Calculated properties

At the HSE06 hybrid DFT level, MgSnN2 in P3m1 shows a theoretical smallest direct gap of 0.757 eV. As measured, MgSnN2 (alloy, Fm-3m) has a band gap of 2.3 eV.